DFT results

CdMgNF (No. 156) | GGA-PBEsol | crystallographic density D_x 4.608 g/cc | mean distance to the closest neighbouring atom 2.046 Å | unit-cell parameter a 3.510 Å | lattice parameter c 5.735 Å | mean radius of the first coordination shell around the cadmium site 2.061 Å
orthorhombic CrPbO4 | GGA-PBEsol | crystallographic density D_x 5.928 g/cc | mean distance to the closest neighbouring atom 1.778 Å | unit-cell parameter a 9.730 Å | b-axis lattice constant 7.383 Å | lattice parameter c 5.041 Å | mean Pb-site bond distance (CN = 6) 2.553 Å; vs measured: density 6.21 g/cm³ (orthorhombic), a = 8.67, b = 5.59, c = 7.13 Å (diffraction, on the paper's own axes)
SI (No. 41) | r2SCAN+D3(BJ) | crystallographic density D_x 3.992 g/cc | mean distance to the closest neighbouring atom 2.221 Å | unit-cell parameter a 14.77 Å | b-axis lattice constant 6.851 Å | lattice parameter c 5.229 Å | mean radius of the first coordination shell around the iodine site 2.499 Å
Cu-Co-Pt-Ni compound CuCoPtNi (No. 47) | GGA-PBEsol | crystallographic density D_x 13.08 g/cc | mean distance to the closest neighbouring atom 2.556 Å | unit-cell parameter a 3.584 Å | b-axis lattice constant 3.645 Å | lattice parameter c 3.656 Å | mean Cu-site bond distance (CN = 12) 2.566 Å
Co3RuSiGe (Pm) | GGA-PBE | crystallographic density D_x 8.851 g/cc | mean distance to the closest neighbouring atom 2.359 Å | unit-cell parameter a 5.069 Å | b-axis lattice constant 3.826 Å | lattice parameter c 7.324 Å | lattice angle β of the conventional cell 90.03 °
ZrNbSiO6 (No. 156) | GGA-PBE | crystallographic density D_x 5.688 g/cc | mean distance to the closest neighbouring atom 1.989 Å | unit-cell parameter a 3.566 Å | lattice parameter c 8.171 Å | mean Si-site bond distance (CN = 8) 2.039 Å
GdYbAl2O6 (P-3m1) | GGA-PBEsol | crystallographic density D_x 6.856 g/cc | mean distance to the closest neighbouring atom 1.929 Å | unit-cell parameter a 3.435 Å | lattice parameter c 11.38 Å | mean Gd-site bond distance (CN = 6) 2.263 Å
Sc2InN3 (scandium indium nitride) (No. 15) | GGA-PBEsol | crystallographic density D_x 5.885 g/cc | mean distance to the closest neighbouring atom 2.219 Å | unit-cell parameter a 5.535 Å | b-axis lattice constant 9.602 Å | lattice parameter c 5.563 Å | lattice angle β of the conventional cell 109.6 °
TiGe (titanium germanide) (No. 166) | GGA-PBE | crystallographic density D_x 6.085 g/cc | mean distance to the closest neighbouring atom 2.757 Å | unit-cell parameter a 2.964 Å | lattice parameter c 12.97 Å | mean Ge-site bond distance (CN = 12) 2.860 Å; vs measured: TiGe (orthorhombic, Pmm2): density 5.86 g/cm³
InAgO (Pma2) | rev-vdW-DF2 | crystallographic density D_x 6.915 g/cc | mean distance to the closest neighbouring atom 2.150 Å | unit-cell parameter a 6.897 Å | b-axis lattice constant 4.017 Å | lattice parameter c 8.275 Å | mean Ag-site bond distance (CN = 2) 2.147 Å
GaSBr (No. 59) | rev-vdW-DF2 | crystallographic density D_x 4.359 g/cc | mean distance to the closest neighbouring atom 2.461 Å | unit-cell parameter a 3.554 Å | b-axis lattice constant 5.085 Å | lattice parameter c 7.659 Å | mean Ga-site bond distance (CN = 6) 2.508 Å
CuAu I, ε_biax = -1% in the (001) plane | GGA-PBE | crystallographic density D_x 14.47 g/cc | mean distance to the closest neighbouring atom 2.722 Å | distance from copper to the closest atom in its first coordination shell 2.722 Å; vs measured: unstrained CuAu (tetra-auricupride, P4/mmm): density 15.03 g/cm³
AuYO2 (P3m1) | GGA-PBEsol | crystallographic density D_x 8.274 g/cc | mean distance to the closest neighbouring atom 2.293 Å | unit-cell parameter a 3.991 Å | lattice parameter c 4.624 Å | mean Y-site bond distance (CN = 4) 2.308 Å
Sn (Ia-3) | GGA-PBE | crystallographic density D_x 5.973 g/cc | mean distance to the closest neighbouring atom 2.878 Å | unit-cell parameter a 8.083 Å | mean Sn-site bond distance (CN = 4) 2.896 Å; vs measured: Sn (β (white), I41/amd): density 7290 kg/m³ (293 K)
YLuAl2O6 (I-42m) | GGA-PBE | crystallographic density D_x 6.815 g/cc | mean distance to the closest neighbouring atom 1.963 Å | unit-cell parameter a 5.218 Å | lattice parameter c 7.406 Å | mean Y-site bond distance (CN = 12) 2.630 Å
Ge2CO6 (No. 5) | GGA-PBE | crystallographic density D_x 4.008 g/cc | mean distance to the closest neighbouring atom 1.565 Å | unit-cell parameter a 7.808 Å | b-axis lattice constant 5.018 Å | lattice parameter c 5.357 Å | lattice angle β of the conventional cell 90.07 °